Simulation summary

When cubic InAuPdZr (space group F-43m) is calculated with MACE-MPA-0 (machine-learned potential), the modulus of rigidity (Hill average) is 34.73 GPa, the Hill-averaged Young's modulus is 95.10 GPa, the C11 is 146.0 GPa, the C12 is 108.9 GPa, the C44 is 52.75 GPa and the ν_VRH is 0.369.

We ran MACE-MPA-0 (machine-learned potential) on monoclinic Ga2In2GeO8 (space group C2/m) and found that its modulus of rigidity (Hill average) is 55.59 GPa, its Hill-averaged Young's modulus is 146.4 GPa, its ν_VRH is 0.317, its polycrystalline longitudinal sound velocity is 6.072 km s⁻¹, its aggregate shear-wave velocity V_S is 3.146 km s⁻¹ and its θ_D^el is 446.4 K.

We ran PET-MAD-S 1.6 (machine-learned potential) on tetragonal Sn2ZnBeAs4 (space group I-4) and found that its modulus of rigidity (Hill average) is 37.49 GPa, its Hill-averaged Young's modulus is 93.25 GPa, its C11 is 94.55 GPa, its C12 is 42.52 GPa, its C13 is 43.97 GPa and its C33 is 95.33 GPa.

We ran PBEsol on trigonal Al3InPAs3 (space group P3m1) and found that its modulus of rigidity (Hill average) is 35.59 GPa, its Hill-averaged Young's modulus is 91.38 GPa, its C11 is 121.8 GPa, its C12 is 49.33 GPa and its C13 is 36.98 GPa.

We ran PET-OMAD-S (machine-learned potential) on rhombohedral AlCdPS (space group R3m) and found that its modulus of rigidity (Hill average) is 29.60 GPa, its Hill-averaged Young's modulus is 78.02 GPa, its C11 is 113.1 GPa, its C12 is 48.76 GPa, its C13 is 46.10 GPa and its C33 is 137.4 GPa.

We ran Stillinger-Weber (force field) on trigonal ZnHg5S3Se3 (space group P3m1) and found that its modulus of rigidity (Hill average) is 23.54 GPa, its Hill-averaged Young's modulus is 62.84 GPa, its C11 is 97.32 GPa, its C12 is 49.23 GPa, its C13 is 44.25 GPa and its C33 is 100.8 GPa.

We ran PET-MAD-S 1.6 (machine-learned potential) on orthorhombic Al2AgCuTe4 (space group Aem2) and found that its modulus of rigidity (Hill average) is 17.50 GPa, its Hill-averaged Young's modulus is 46.76 GPa, its highest Γ-point phonon frequency of the simulation cell is 329.8 cm⁻¹, its relative energy E_rel (reference: I-4 ordering) is 38.15 meV per atom, its ν_VRH is 0.336 and its polycrystalline longitudinal sound velocity is 3.680 km s⁻¹.

When Au2Co2TeO6 (space group C2/m) is calculated with MACE-MPA-0 (machine-learned potential), the modulus of rigidity (Hill average) is 29.21 GPa, the Hill-averaged Young's modulus is 78.11 GPa, the ν_VRH is 0.337, the polycrystalline longitudinal sound velocity is 3.986 km s⁻¹, the aggregate shear-wave velocity V_S is 1.976 km s⁻¹ and the θ_D^el is 268.7 K.

We ran PET-OMat-S (machine-learned potential) on hexagonal Ni5Pd (space group P-62m) and found that its modulus of rigidity (Hill average) is 63.94 GPa, its Hill-averaged Young's modulus is 172.8 GPa, its C11 is 290.4 GPa, its C12 is 153.5 GPa, its C13 is 131.6 GPa and its C33 is 322.2 GPa.

We ran MACE-MPA-0 (machine-learned potential) on Ag2InSn (space group P21/m) (remark: doubtful: it relaxed to a cell whose proportions differ from the given one's by over 8%) and found that its modulus of rigidity (Hill average) is 6.97 GPa, its Hill-averaged Young's modulus is 19.98 GPa, its ν_VRH is 0.434, its polycrystalline longitudinal sound velocity is 2.658 km s⁻¹, its aggregate shear-wave velocity V_S is 0.909 km s⁻¹ and its θ_D^el is 109.6 K.

We ran EAM (force field) on WTaCo8Al2 (space group P3m1) and found that its modulus of rigidity (Hill average) is 55.21 GPa, its Hill-averaged Young's modulus is 148.3 GPa, its C11 is 252.4 GPa, its C12 is 122.5 GPa, its C13 is 107.1 GPa and its C33 is 239.1 GPa.

When monoclinic Cr2Ti3N4 (space group C2/m) (at 4 GPa) is calculated with PET-OMAD-S (machine-learned potential), the modulus of rigidity (Hill average) is 133.2 GPa, the Hill-averaged Young's modulus is 338.1 GPa, the ν_VRH is 0.269, the polycrystalline longitudinal sound velocity is 8.418 km s⁻¹, the aggregate shear-wave velocity V_S is 4.733 km s⁻¹ and the θ_D^el is 742.5 K.

We ran PET-OMat-S (machine-learned potential) on SrMg2Cu2 (space group I4/mmm) and found that its modulus of rigidity (Hill average) is 17.83 GPa, its Hill-averaged Young's modulus is 46.69 GPa, its C11 is 55.67 GPa, its C12 is 31.93 GPa, its C13 is 32.69 GPa and its C33 is 61.13 GPa.

When tetragonal AgCrHf2 (space group P4/mmm) is calculated with MACE-MPA-0 (machine-learned potential), the modulus of rigidity (Hill average) is 38.60 GPa, the Hill-averaged Young's modulus is 103.0 GPa, the C11 is 171.9 GPa, the C12 is 52.23 GPa, the C13 is 89.89 GPa and the C33 is 123.0 GPa.

We ran SevenNet-0 (machine-learned potential) on monoclinic CrVB2 (space group Cm) and found that its modulus of rigidity (Hill average) is 102.0 GPa, its Hill-averaged Young's modulus is 273.7 GPa, its highest Γ-point phonon frequency of the simulation cell is 786.6 cm⁻¹, its relative energy E_rel (reference: C2/m ordering) is -0.401 meV per atom, its ν_VRH is 0.342 and its polycrystalline longitudinal sound velocity is 8.480 km s⁻¹.

We ran SevenNet-l3i5 (machine-learned potential) on monoclinic Cr3WP6Sb2 (space group Cm) and found that its modulus of rigidity (Hill average) is 40.43 GPa, its Hill-averaged Young's modulus is 107.9 GPa, its ν_VRH is 0.335, its polycrystalline longitudinal sound velocity is 4.812 km s⁻¹, its aggregate shear-wave velocity V_S is 2.400 km s⁻¹ and its θ_D^el is 323.9 K.

We ran MACE-MPA-0 (machine-learned potential) on orthorhombic MnRuLaSi2 (space group F222) and found that its modulus of rigidity (Hill average) is 56.02 GPa, its Hill-averaged Young's modulus is 142.6 GPa, its highest Γ-point phonon frequency of the simulation cell is 319.6 cm⁻¹, its relative energy E_rel (reference: I-4m2 ordering) is 5.609 meV per atom, its ν_VRH is 0.273 and its polycrystalline longitudinal sound velocity is 5.239 km s⁻¹.

We ran PET-OMat-S (machine-learned potential) on monoclinic WMnZn2O6 (space group P2_1/c) and found that its modulus of rigidity (Hill average) is 65.36 GPa, its Hill-averaged Young's modulus is 169.8 GPa, its highest Γ-point phonon frequency of the simulation cell is 756.8 cm⁻¹, its ν_VRH is 0.299, its polycrystalline longitudinal sound velocity is 5.771 km s⁻¹ and its aggregate shear-wave velocity V_S is 3.091 km s⁻¹.

When PbGeAs2O8 (space group C2/m) (on the lattice of BaGeAs2O8) is calculated with PBEsol, the modulus of rigidity (Hill average) is 35.84 GPa, the Hill-averaged Young's modulus is 88.70 GPa, the ν_VRH is 0.238, the polycrystalline longitudinal sound velocity is 4.355 km s⁻¹ and the aggregate shear-wave velocity V_S is 2.555 km s⁻¹.

We ran PET-MAD-S 1.6 (machine-learned potential) on PbSi8C (space group R3m) and found that its modulus of rigidity (Hill average) is 38.30 GPa, its Hill-averaged Young's modulus is 99.37 GPa, its C11 is 125.3 GPa, its C12 is 48.00 GPa, its C13 is 58.87 GPa and its C33 is 161.2 GPa.

We ran PET-OMat-S (machine-learned potential) on tetragonal ScYGe (space group I4/mmm) and found that its modulus of rigidity (Hill average) is 43.91 GPa, its Hill-averaged Young's modulus is 108.0 GPa, its C11 is 108.5 GPa, its C12 is 41.13 GPa, its C13 is 39.29 GPa and its C33 is 148.7 GPa.

We ran PET-OMAD-S (machine-learned potential) on trigonal Ti2HfSiC4 (space group P3m1) and found that its modulus of rigidity (Hill average) is 41.72 GPa, its Hill-averaged Young's modulus is 115.2 GPa, its C11 is 240.3 GPa, its C12 is 126.6 GPa, its C13 is 135.0 GPa and its C33 is 187.1 GPa.

When cubic Kr (space group Im-3m) is calculated with MACE-MPA-0+D3(BJ) (machine-learned potential), the modulus of rigidity (Hill average) is 0.98 GPa, the Hill-averaged Young's modulus is 2.58 GPa, the ΔE vs. FCC is -2.31 meV per atom and the ν_VRH is 0.313.

We ran PET-OMat-S (machine-learned potential) on hexagonal AlW4GeC2 (space group P-6m2) and found that its modulus of rigidity (Hill average) is 75.75 GPa, its Hill-averaged Young's modulus is 202.4 GPa, its C11 is 297.5 GPa, its C12 is 124.2 GPa, its C13 is 182.7 GPa and its C33 is 286.8 GPa.

We ran MACE-MPA-0 (machine-learned potential) on Ag2PdAu9 (space group C2/m) and found that its modulus of rigidity (Hill average) is 26.80 GPa, its Hill-averaged Young's modulus is 75.09 GPa, its ν_VRH is 0.401, its polycrystalline longitudinal sound velocity is 3.150 km s⁻¹, its aggregate shear-wave velocity V_S is 1.282 km s⁻¹ and its θ_D^el is 165.6 K.

When B2 ZnY (space group Pm-3m) is calculated with PET-MAD-S 1.6 (machine-learned potential), the modulus of rigidity (Hill average) is 33.53 GPa, the Hill-averaged Young's modulus is 85.58 GPa, the C11 is 100.1 GPa, the C12 is 45.48 GPa, the C44 is 38.46 GPa and the ν_VRH is 0.276. When it is measured, the C11 is 94 GPa, the C12 is 46.5 GPa (single crystal, single-crystal measurement) and the C44 is 47.3 GPa (single crystal, single-crystal measurement).

We ran SevenNet-l3i5+D3(BJ) (machine-learned potential) on triclinic BiAs7O12 (space group P1) and found that its modulus of rigidity (Hill average) is 13.68 GPa, its Hill-averaged Young's modulus is 31.74 GPa and its ν_VRH is 0.160.

When tetragonal Mg4RbAs3 (space group P4/mmm) is calculated with PET-OMAD-S+D3(BJ) (machine-learned potential), the modulus of rigidity (Hill average) is 22.28 GPa, the Hill-averaged Young's modulus is 54.40 GPa, the C11 is 86.16 GPa, the C12 is 19.99 GPa, the C13 is 12.86 GPa and the C33 is 44.89 GPa.

We ran PET-OMat-S (machine-learned potential) on orthorhombic Cu14MoV (space group Imm2) and found that its modulus of rigidity (Hill average) is 47.21 GPa, its Hill-averaged Young's modulus is 127.3 GPa, its ν_VRH is 0.348, its polycrystalline longitudinal sound velocity is 4.831 km s⁻¹, its aggregate shear-wave velocity V_S is 2.331 km s⁻¹ and its θ_D^el is 337.2 K.

We ran MACE-MPA-0 (machine-learned potential) on cubic GaY3O (space group Pm-3m) and found that its modulus of rigidity (Hill average) is 44.43 GPa, its Hill-averaged Young's modulus is 112.5 GPa, its C11 is 150.2 GPa, its C12 is 45.30 GPa, its C44 is 39.76 GPa and its ν_VRH is 0.266.

When monoclinic Al5NiRu4 (space group C2/m) (on the lattice of Ru4NiSi5) is calculated with SevenNet-l3i5 (machine-learned potential), the modulus of rigidity (Hill average) is 91.20 GPa, the Hill-averaged Young's modulus is 244.9 GPa, the ν_VRH is 0.343, the polycrystalline longitudinal sound velocity is 6.945 km s⁻¹, the aggregate shear-wave velocity V_S is 3.398 km s⁻¹ and the θ_D^el is 488.7 K.

When rhombohedral CuRuW2Nb4 (space group R-3m) is calculated with SevenNet-0 (machine-learned potential), the modulus of rigidity (Hill average) is 21.85 GPa, the Hill-averaged Young's modulus is 63.28 GPa, the C11 is 235.8 GPa, the C12 is 184.6 GPa, the C13 is 180.9 GPa and the C33 is 251.9 GPa.